First-principles data

When Mn2ZrS4 in P4_122, no. 91 is calculated with r2SCAN shifted to the HSE06 gap, the RI at 589 nm (polarization ⊥ c) is 3.19 and the refractive index at 589 nm for light polarized along c is 3.16. When C19H14NOPS in P-1 is calculated with r2SCAN+rVV10 shifted to the HSE06 gap, the n (λ = 589 nm, E at 23° to a) is 1.78, the refractive index at 589 nm at 21° to the c axis is 1.93 and the RI at 589 nm (vibration direction 4° from b) is 2.00. We ran r2SCAN shifted to the HSE06 gap on CdP2 in I4_122, no. 98 and found that its RI at 589 nm (polarization ⊥ c) is 3.51 and its refractive index at 589 nm for light polarized along c is 3.79. As measured, CdP2 (P43212) has a refractive index of 3.422 (single crystal, at 632.8 nm, in the basal plane, 293 K) and a refractive index of 3.281 (single crystal, at 632.8 nm, along c, 293 K). We ran r2SCAN+rVV10 shifted to the HSE06 gap on AgCl4F in C2/c and found that its index of refraction at 589 nm almost perpendicular to the ab-plane is 1.61, its b-axis refractive index at 589 nm is 1.95 and its n (λ = 589 nm, E at 3° to a) is 2.12.